First-principles data

1. fluorite CdF2: PET-OMAD-S (machine-learned potential) volume per atom 13.1 Å³ per atom [measured: volume 13.03 Å³/atom (diffraction)]
2. BiGaS2Te (space group Imm2): LDA (remark: doubtful: it includes the strain energy of another functional's geometry) formation energy -0.26 eV/atom
3. CdMn2ZnTe4 (space group Pm): PBEsol maximum local spin moment 4.196 Bohr magnetons
4. rutile HfO2: PBEsol structural energy difference relative to the Pbca form 47.47 meV per atom
5. Cu, pressure: 12 GPa: LDA volume per atom 10.4 Å³ per atom [measured: Cu (Fm-3m) at ambient pressure: volume 11.60 Å³/atom (diffraction)]
6. Ta7CrN8 (space group P-3m1): SevenNet-l3i5 (machine-learned potential) bulk modulus 303 GPa
7. HfVO4 (space group I41md): SevenNet-l3i5 (machine-learned potential) Voigt–Reuss–Hill shear modulus 80.22 GPa, E_Hill 209.9 GPa, C11 396.5 GPa, C12 34.32 GPa, C13 125.6 GPa, C33 278.7 GPa
8. TaNb2CN2 (space group Cm): SevenNet-l3i5 (machine-learned potential) formation energy -0.78 eV/atom
9. hexagonal La2O3 (space group P-3m1), strained +6.75% in shear between [1-100] and [11-20]: PBEsol E(ε) − E(0) 9.752 meV per atom, shear stress 2.890 GPa
10. ordered Zr0.25Ti0.75O2 (space group Cmmm), strained +1.5% in shear between [100] and [010]: SevenNet-l3i5 (machine-learned potential) (remark: without LO-TO splitting) top zone-centre optical mode 756 cm-1
11. ZrPN3 (space group Amm2): PBEsol electron band mass 0.57 m0
12. GeSi7 (space group P-43m), -3.6% biaxial strain in the (001) plane: PBE density ρ 2.804 g cm⁻³, mean NN distance 2.345 angstrom, shortest bond length from Si to its first coordination sphere 2.340 angstrom, longest Si–neighbour distance in the first coordination sphere 2.380 angstrom, εzz (z normal to the (001) plane) 2.659 %
13. TiGeO4 (space group Cmmm), pressure: 2.5 GPa: rigid-ion Morse (force field) volume per atom 9.8 Å³ per atom
14. cubic VN: PBEsol D(E) averaged from about 0.2 eV below to about 0.2 eV above EF 0.859 states/eV per atom
15. NaPdCdGa2 (space group P4/nmm): PBEsol formation energy -0.25 eV/atom
16. AlTaO4 (space group P-4m2): GW (G0W0 from LDA) theoretical band gap 4.93 eV
17. PtSSe, nanosheet, biaxially strained in plane by +2%: PBE E(ε) − E(0) 8.708 meV per atom, average in-plane stress (tensile positive) 1.889 N/m
18. GaAl2B3P6 (space group P3m1): LDA (remark: doubtful: the gap is so narrow that the bands may be inverted) electron band mass 0.40 m0
19. ordered Ta1.5Nb0.5O5 (space group Cm), +0.75% isotropic strain within the (100) plane: RPBE (remark: doubtful) electron band mass 0.44 m0
20. ZrSnTe4, nanosheet, biaxially strained in plane by +0.8%: PBEsol (remark: doubtful) D(E) averaged from about 0.2 eV below to about 0.2 eV above EF 0.327 states/eV per atom
21. CoRh (space group P-6m2): PBE (remark: doubtful) D(E) averaged from about 0.2 eV below to about 0.2 eV above EF 1.133 states/eV per atom
22. GaAl2B3N6 (space group Cm): PBE+D3(BJ) shortest bond length from B to its first coordination sphere 1.448 angstrom, longest B–neighbour distance in the first coordination sphere 1.562 angstrom
23. MgLaLuO4 (space group I4mm): HSE06@PBE theoretical band gap 4.65 eV
24. WS3 (space group P4/ncc): PET-MAD-S 1.6 (machine-learned potential) (remark: doubtful: it relaxed to a cell whose proportions differ from the given one's by over 8%) volume per atom 22.6 Å³ per atom
25. Al5N4As (space group I-4): PBE formation energy -1.01 eV/atom
26. HfWN2 (space group P-3m1): SevenNet-l3i5 (machine-learned potential) bulk modulus 324 GPa
27. Fe6CoPt (space group P4/mmm), +3% isotropic strain within the (001) plane: PBE D(E) averaged from about 0.2 eV below to about 0.2 eV above EF 0.591 states/eV per atom, near-EF spin polarization -42.40 %, maximum local spin moment 2.754 Bohr magnetons
28. Li2FCl (space group P4/mmm): HSE06 theoretical band gap 8.07 eV
29. CaTiCd4Sb4 (space group P2/m), -2.4% [010] uniaxial strain: PBEsol volume per atom 25.8 Å³ per atom
30. ordered KCl0.8I0.2 (space group R-3m), pressure: 2 GPa: PBEsol dilatation ΔV/V -8.915 %
31. CuGaO2 (space group Cmmm): PBE length of lattice vector a 7.717 angstrom, unit-cell parameter b 8.629 angstrom, lattice parameter c 3.126 angstrom, density ρ 5.274 g cm⁻³, mean NN distance 1.938 angstrom [measured: CuGaO2 (R-3m): density 6.034 g/cm³ (X-ray)]
32. Na4ZrCO6 (space group C2), -1.5% isotropic strain within the (010) plane: PBE0@PBE theoretical band gap 5.89 eV